DFT results

- TaVN (space group P3m1), on the lattice of TaNbN: GGA-PBEsol DOS within ~0.2 eV of E$_F$ 0.497 states/eV per atom, average v$_F$ 4.253 10⁵ m/s, direction-averaged Drude plasma frequency 4.453 eV, ħω_p,ab 4.366 eV, Drude plasma energy ħω_p along the c axis 4.621 eV, orientationally averaged ρλ figure of merit 11.84 10⁻¹⁶ Ω m²
- trigonal Hf$_2$TiC$_3$ (space group P-3m1): r²SCAN DOS within ~0.2 eV of E$_F$ 0.126 states/eV per atom, modulus of rigidity (Hill average) 188.4 GPa, Young's modulus (Voigt–Reuss–Hill average) 450.7 GPa, elastic stiffness c11 497.1 GPa, elastic stiffness c12 120.1 GPa, elastic stiffness c13 125.1 GPa
- tetragonal TiRu$_3$ (space group I4/mmm): revPBE DOS within ~0.2 eV of E$_F$ 1.193 states/eV per atom, average v$_F$ 3.479 10⁵ m/s
- iridium, -1.5% equibiaxial strain in (001): r²SCAN DOS within ~0.2 eV of E$_F$ 0.845 states/eV per atom, average v$_F$ 8.476 10⁵ m/s, direction-averaged Drude plasma frequency 11.05 eV, ħω_p,ab 10.96 eV, Drude plasma energy ħω_p along the c axis 11.21 eV, orientationally averaged ρλ figure of merit 3.653 10⁻¹⁶ Ω m²; vs experiment: Ir (Fm-3m): product of resistivity and mean free path 3.8 10⁻¹⁶ Ω m² (film, 295 K, by Fuchs' model, Fuchs-Sondheimer fit of resistivity against thickness)